DFT results

When W2Fe3P in P63/mmc is calculated with DFT-PBEsol, the D(E) averaged from about 0.4 eV below to about 0.4 eV above E_F is 1.235 states/eV per atom, the spin polarization near the Fermi level is -24.93 %, the maximum spin magnetic moment on a single atom is 0.692 Bohr magnetons, the E_MCA (positive: easy axis, negative: easy plane) is -0.121 meV per atom, the MCA energy density (+ easy axis, − easy plane) is -1.665 MJ/m³ and the m_L (most magnetic element) is 0.043 Bohr magnetons. When InCrFBrCl in Pmm2 ((001)-layered antiferromagnetic order) is calculated with DFT-PBEsol, the total magnetic moment per atom is 0.01 Bohr magnetons per atom. When rutile tungsten(IV) oxide is calculated with RPA@r²SCAN, the energy relative to the R3m phase is 50.63 meV per atom. When La2Ir3InSi4 in P-4m2 (at 1.5 GPa) is calculated with BEEF-vdW (remark: doubtful), the D(E) averaged from about 0.2 eV below to about 0.2 eV above E_F is 0.623 states/eV per atom. We ran PBEsol+DMFT on VTa2TiN4 in P3m1 and found that its highest long-lived on-site d-electron moment in the paramagnetic (PM) phase is 0.170 Bohr magnetons and its max. instantaneous d moment is 1.689 Bohr magnetons. We ran DFT-PBEsol on Ba3In2O6 in I4/mmm and found that its volume per atom is 17.1 Å^3/atom. In the lab, it shows a volume of 17.33 Å³/atom (diffraction). When Pd3Cu2In2 in R-3m (+1% (0001) biaxial strain) is calculated with DFT-HSE06, the theoretical E_gap is 0.00 eV. We ran DFT-HSE06 on Ca2HfZr3Ir4 in C222 and found that its theoretical E_gap is 0.00 eV. We ran DFT-r2SCAN on RhCo6Pt in P4/mmm and found that its D(E) averaged from about 0.2 eV below to about 0.2 eV above E_F is 0.697 states/eV per atom, its spin polarization near the Fermi level is -59.79 % and its maximum spin magnetic moment on a single atom is 2.050 Bohr magnetons. When Hf4GaS8 in F-43m is calculated with DFT-PBEsol, the D(E) averaged from about 0.4 eV below to about 0.4 eV above E_F is 0.402 states/eV per atom. We ran DFT (LDA) on Mo3VTe8 in Pmm2 and found that its D(E) averaged from about 0.4 eV below to about 0.4 eV above E_F is 0.447 states/eV per atom and its maximum spin magnetic moment on a single atom is 0.000 Bohr magnetons. We ran DFT-PBEsol on Na2LuScTe4 in P2/m (remark: doubtful) and found that its effective mass of electrons is 0.52 mₑ. When TaV3Ir2Co4 in Amm2 is calculated with DFT-r2SCAN, the unit cell dimension a is 2.848 Å, the lattice parameter b is 9.326 Å, the length of lattice vector c is 9.438 Å, the ρ_calc is 12.64 g/cm3 and the mean nearest-neighbour distance is 2.374 Å. When beta-acetonitrile (methyl cyanide) (at 4 GPa) is calculated with rVV10, the volume per atom is 7.9 Å^3/atom. In the lab, C2H3N (Cmc21) at ambient pressure shows a volume of 10.74 Å³/atom (206 K, diffraction). We ran DFT (LDA) on Ta3NiO8 in Cm and found that its total magnetic moment per atom is 0.15 Bohr magnetons per atom. We ran DFT-PBEsol on IrCu2Al4 in Cmmm (at 6 GPa) and found that its D(E) averaged from about 0.2 eV below to about 0.2 eV above E_F is 0.238 states/eV per atom. When Li3NpS4 in C2/c is calculated with DFT-PBEsol, the G_Hill is 24.30 GPa, the VRH Young's modulus is 61.33 GPa, the ω_max(Γ) of the simulation cell is 349.5 cm⁻¹, the maximum spin magnetic moment on a single atom is 2.181 Bohr magnetons, the energy relative to the ordered Fmmm structure is -8.866 meV per atom and the Poisson's ratio from the Hill-averaged bulk and shear moduli is 0.262. When MnFe4Pt3Co4 in Pmmm is calculated with MACE-MPA-0 (machine-learned potential), the lowest q = 0 optical phonon frequency ν_opt (minus sign if imaginary) is 73.66 cm⁻¹. We ran DFT-HSE06 on KTl3I4 in Cmmm and found that its theoretical E_gap is 3.04 eV. When MnRhCoSi in F-43m (-1% (001) biaxial strain) is calculated with DFT (LDA), the total magnetic moment per atom is 1.23 Bohr magnetons per atom. When Cs2LiMnCl6 in Fm-3m is calculated with WC, the total magnetic moment per atom is 0.40 Bohr magnetons per atom. When GaBPAs in Pmm2 is calculated with DFT-r2SCAN, the unit cell dimension a is 3.547 Å, the lattice parameter b is 3.596 Å, the length of lattice vector c is 5.256 Å, the ρ_calc is 4.617 g/cm3 and the mean nearest-neighbour distance is 2.148 Å. When cubic SrVO3 in Pm-3m is calculated with DFT-PBEsol, the unit cell dimension a is 3.824 Å, the ρ_calc is 5.540 g/cm3 and the mean nearest-neighbour distance is 2.070 Å. When it is measured, a = 3.85 Å (polycrystal, 80% dense, 295 K, powder X-ray diffraction). When C8H6O2 in P21/c is calculated with r²SCAN+D3(BJ)-ATM, the volume per atom is 10.0 Å^3/atom. We ran MACE-MPA-0 (machine-learned potential) on Mn2Nb2Cr3Ru in Pmmm and found that its volume per atom is 14.2 Å^3/atom. When InAlPAs in P3m1 is calculated with DFT-HSE06, the theoretical E_gap is 1.59 eV. When TlSe-type InGaSe2 in I4/mcm (started as P4/ncc) is calculated with DFT (LDA), the theoretical E_gap is 0.00 eV. When AgNiF4 in P21/c (FM configuration) is calculated with PBEsol+U, the D(E) averaged from about 0.4 eV below to about 0.4 eV above E_F is 0.332 states/eV per atom, the spin polarization near the Fermi level is 18.65 % and the maximum spin magnetic moment on a single atom is 1.837 Bohr magnetons. When PtNi3Ge4 in Pm (under uniaxial strain of +3% in the [010] direction) is calculated with DFT-r2SCAN, the unit cell dimension a is 5.345 Å, the lattice parameter b is 3.623 Å, the length of lattice vector c is 5.877 Å, the ρ_calc is 9.655 g/cm3, the mean nearest-neighbour distance is 2.369 Å and the distance from platinum to the closest atom in its first coordination shell is 2.434 Å. We ran DFT (LDA) on HfAlGe in Cmcm and found that its formation enthalpy is -0.51 eV per atom. We ran PBEsol+DMFT on Hf2Pt3Mn3 in Pmmm and found that its highest long-lived on-site d-electron moment in the paramagnetic (PM) phase is 3.063 Bohr magnetons and its max. instantaneous d moment is 3.330 Bohr magnetons. When stannous oxide (SnO) in Pmn21 is calculated with TASK, the effective mass of electrons is 0.38 mₑ.